Cs3As (P63cm): calculated and measured properties

### Lattice constant a
| source | value | notes |
|---|---|---|
| RPBE | 11.49 Å | calculated |
| rev-vdW-DF2 | 10.73 Å | calculated |
| r2SCAN | 10.85 Å | calculated |
| r2SCAN0 | 10.83 Å | calculated |
| PBE | 11.06 Å | calculated |
| rVV10 | 10.82 Å | calculated |
| AM05 | 10.87 Å | calculated |
| PBEsol | 10.64 Å | calculated |
| revTPSS | 10.88 Å | calculated |
| revPBE+D3 | 10.89 Å | calculated |
| r2SCAN+rVV10 | 10.65 Å | calculated |
| LDA | 10.33 Å | calculated |
| HSE06 | 10.95 Å | calculated |
| PBE0 | 10.94 Å | calculated |
| measured | 10.783 Å | 293 K, diffraction |

### Lattice constant c
| source | value | notes |
|---|---|---|
| rev-vdW-DF2 | 11.16 Å | calculated |
| revPBE | 11.67 Å | calculated |
| r2SCAN | 11.25 Å | calculated |
| HSE06 | 11.3 Å | calculated |
| LAK | 11.34 Å | calculated |
| rVV10 | 11.23 Å | calculated |
| vdW-DF-cx | 11.04 Å | calculated |
| HSEsol | 11.07 Å | calculated |
| PBE0 | 11.28 Å | calculated |
| r2SCAN+D3 | 11.14 Å | calculated |
| r2SCAN+D4 | 11.21 Å | calculated |
| PBE | 11.41 Å | calculated |
| PBEsol | 11.06 Å | calculated |
| LDA | 10.84 Å | calculated |
| measured | 11.147 Å | 293 K, diffraction |

### Volume
| source | value | notes |
|---|---|---|
| r2SCAN0 | 47.44 Å³/atom | calculated |
| PBE | 50.4 Å³/atom | calculated |
| HSE06+D3 | 43.24 Å³/atom | calculated |
| PBEsol | 45.16 Å³/atom | calculated |
| AM05 | 47.97 Å³/atom | calculated |
| HSE06 | 48.87 Å³/atom | calculated |
| BLYP | 56.2 Å³/atom | calculated |
| MS2 | 47.29 Å³/atom | calculated |
| rev-vdW-DF2 | 46.32 Å³/atom | calculated |
| optB86b-vdW | 45.55 Å³/atom | calculated |
| r2SCAN | 47.81 Å³/atom | calculated |
| r2SCAN+D3 | 46.18 Å³/atom | calculated |
| LDA | 41.73 Å³/atom | calculated |
| vdW-DF2 | 53.43 Å³/atom | calculated |
| measured | 46.77 Å³/atom | 293 K, diffraction |